Calculated properties

## Te2O2SeS [Pm], -1% biaxial strain in the (001) plane
SevenNet-l3i5+D3(BJ) (machine-learned potential) results
remark: doubtful: it relaxed to a cell whose proportions differ from the given one's by over 8%
volume: 17.7 Å³ per atom

## Ta2As2SO [P-1]
MACE-MPA-0 (machine-learned potential) results
remark: doubtful: it relaxed to a cell whose proportions differ from the given one's by over 8%
volume: 17.4 Å³ per atom

## Ti5VC6 [C2/m]
GGA-PBEsol results
volume: 9.7 Å³ per atom

## ZnO [P3m1], +2.4% biaxial strain in the (0001) plane
rigid-ion Morse (force field) results
volume: 11.9 Å³ per atom
experimental value: unstrained ZnO (P63mc): volume = 11.90 Å³/atom (298 K, diffraction)

## AgInTe2 [P3m1], +0.8% biaxial strain in the (0001) plane
MACE-MPA-0 (machine-learned potential) results
volume: 35.6 Å³ per atom
experimental value: unstrained AgInTe2 (I-42d): volume = 33.02 Å³/atom (diffraction)

## ordered Pb2MgSe2.5Te0.5 [P-3m1]
HSE results
volume: 27.3 Å³ per atom

## CaCdCu4O6 [P21/m]
r²SCAN results
volume: 12.0 Å³ per atom

## AlB2-type NbB2 [P6/mmm], +1.2% biaxial strain in the (10-10) plane
SG4 results
volume: 9.2 Å³ per atom

## MoCu3Te4 [P-43m]
GGA-PBEsol results
volume: 24.0 Å³ per atom

## C4F12O5Sb2 [C2/c], at 2 GPa
r2SCAN+D3(BJ) results
volume: 12.3 Å³ per atom
experimental value: C4F12O5Sb2 (C2/c) at ambient pressure: volume = 14.76 Å³/atom (diffraction)

## Mo2Cr3C2 [C2/m], +2.4% uniaxial strain along [100]
r²SCAN results
volume: 10.5 Å³ per atom

## Zn2Pd6B [Fm-3m]
PET-MAD-S 1.6 (machine-learned potential) results
volume: 14.1 Å³ per atom

## W2MoCo2Ni7 [C2/m]
CHGNet 0.3.0 (machine-learned potential) results
volume: 11.8 Å³ per atom

## Na4HgP2 [R-3m], -0.75% uniaxial strain along [0001]
PET-OMat-S+D3(BJ) (machine-learned potential) results
volume: 25.0 Å³ per atom
experimental value: unstrained Na4HgP2 (R-3m): volume = 26.32 Å³/atom (diffraction)

## CuBSSe [Cc]
HSE results
volume: 15.5 Å³ per atom

## IrCu2Ni [I4/mmm], -2.4% biaxial strain in the (100) plane
PET-OMat-S (machine-learned potential) results
volume: 12.2 Å³ per atom

## Ni3PtAg5 [Imm2], spins alternating (100) planes
GGA-PBEsol results
remark: doubtful: a label or description may not fit the structure that was computed
volume: 14.4 Å³ per atom

## C6H10INO2 [P-1], at 4 GPa
r2SCAN+D3(BJ) results
volume: 8.3 Å³ per atom
experimental value: C6H10INO2 (P-1) at ambient pressure: volume = 10.57 Å³/atom (293 K, diffraction)

## zinc-blende Si0.5Sn0.5
GFN1-xTB (tight binding) results
volume: 27.4 Å³ per atom

## Ni3CuAl2 [P3m1], +2.4% biaxial strain in the (11-20) plane
LDA results
volume: 11.7 Å³ per atom

## CaNiCl6 [R-3]
GGA-PBEsol results
volume: 22.1 Å³ per atom

## VNb3C2N2 [P3m1]
r²SCAN results
volume: 10.6 Å³ per atom

## ordered Sn3.5Si0.5Pb3 [R3m]
GGA-PBEsol results
volume: 36.3 Å³ per atom

## Ta2WVTe8 [P3m1], -1.6% biaxial strain in the (0001) plane
rev-vdW-DF2 results
volume: 25.6 Å³ per atom

## Pb3HgS4 [P4/mmm]
MS-B86bl results
volume: 25.7 Å³ per atom

## YSi3 [Cmcm], at 2 GPa
HISS results
volume: 18.3 Å³ per atom

## Pb3Sn3S2Te4 [P4mm]
r²SCAN results
volume: 31.5 Å³ per atom

## Ca3WO6 [Fm-3m], at 3 GPa
GGA-PBEsol results
volume: 13.3 Å³ per atom
experimental value: Ca3WO6 (P21/c) at ambient pressure: volume = 12.91 Å³/atom (diffraction)

## C34H28N4 [C2/m], at 3 GPa
LDA results
volume: 7.7 Å³ per atom
experimental value: C34H28N4 (C2/m) at ambient pressure: volume = 10.25 Å³/atom (296 K, diffraction)

## RuCoSi [P4/nmm]
mBEEF results
remark: doubtful
volume: 11.8 Å³ per atom

## MnRh2In [P4/mmm], -1% biaxial strain in the (001) plane
SevenNet-0 (machine-learned potential) results
volume: 15.5 Å³ per atom

## HfPo [Fm-3m]
GGA-PBEsol results
volume: 26.3 Å³ per atom
experimental value: HfPo (P63/mmc): volume = 23.95 Å³/atom (diffraction)